Within EAM (force field), TaCo3 in P63/mmc is found to have an atomic volume of 12.2 Å³/atom. Experimentally, TaCo3 (Pm-3m) has a volume of 12.36 Å³/atom (diffraction).
Within HSE06, Ba6Ti6PO17 in P1 is found to have a computed width of the largest electronic gap close to EF of 0.820 eV and a computed gap between the highest occupied and lowest unoccupied levels of 0.000 eV.
Within HISS, HgS3Se2Zn4 in Imm2 is found to have a computed Eg of 2.42 eV.
Within rVV10, a gadolinium dopant on a bismuth site (Gd_Bi) in Bi2GeTe4 in R-3m (substitution level 1/8) is found to have a cell parameter a of 4.428 angstrom, a c-axis length of 42.06 angstrom, a mean distance between the dopant and its 6 nearest neighbours of 3.151 angstrom and a relative change in volume per atom of 0.150 %.
Pb substituting for Ba in BaScCuTe3 in Cmcm (1 in 6) was studied in r2SCAN, where its substitution energy equals 3.66 eV.
Within r2SCAN, Bi substituting for Ge in a sheet of Ge2PtSe2Te2 (1 in 10) is found to have a cell parameter a of 3.860 angstrom, a lattice parameter b of 11.55 angstrom, a geometric thickness (center to center of the outermost atoms) of 6.535 angstrom, a mean distance between the dopant and its 4 nearest neighbours of 2.822 angstrom and a relative variation of the area per atom of 2.104 %.
Within PBEsol, EuSe2 in Immm is found to have a formation energy from the elements of -1.37 eV atom⁻¹.
The (110) surface of CoH6KRb2 in Fm-3m (11.7 Å thick film) was studied in PET-OMat-S+D3(BJ) (machine-learned potential), where its surface formation energy equals 0.49 J m⁻².
Au3Pd5Rh in Imm2 was studied in r2SCAN, where its net magnetization equals 0.28 Bohr magnetons per atom.
Within r2SCAN+SOC, neutral antisite aluminum on the titanium sublattice (Al_Ti) (next to 8 Al, 1 Ta and 3 Ti) in Al6TaTi5 in Cmmm (36-atom supercell, elemental reference states) is found to have an energy of formation of 0.34 eV.
A neutral Ta vacancy (6-fold site) in MgTiTa2O8 in C2 (24-atom cell) was studied in r2SCAN, where its total spin magnetic moment of the cell equals 5 μ_B and its maximum local spin moment equals 1.087 μ_B.
Within PBEsol, Au3CuTiZr in Imm2 is found to have a N(E) within ~0.4 eV of EF of 0.591 states/eV per atom, a spin polarisation in the vicinity of the Fermi level of 20.01 %, a maximum local spin moment of 0.460 μ_B and a mixing energy relative to Zr2CuAu3 and Ti2CuAu3 in the P4mm structure of 8.478 meV atom⁻¹.
Within PBEsol, Fe3Ga4In4Ru in Imm2 is found to have an average distance from Fe to its 14 nearest neighbors of 2.911 angstrom.
A mercury dopant on a thallium site (Hg_Tl) in F6TcTl2 in P-3m1 (substitution level 1/6) was studied in PBEsol (remark: doubtful: the average over energy may be far from the value at the Fermi level itself, and can even change the other way), where its N(E) within ~0.4 eV of EF equals 0.923 states/eV per atom.
A tin dopant on a zinc site (Sn_Zn) (next to 8 Mg and 4 Zn) in Mg5Zn3 in C2/m (substitution level 1/12) was studied in TM (remark: doubtful: it includes the strain energy of another functional's geometry), where its substitution energy equals -0.02 eV.
Within WC, the (001) surface of PdRu5Zr6 in Immm (13.8 Å thick film) is found to have a N(E) within ~0.2 eV of EF of 0.648 states/eV per atom.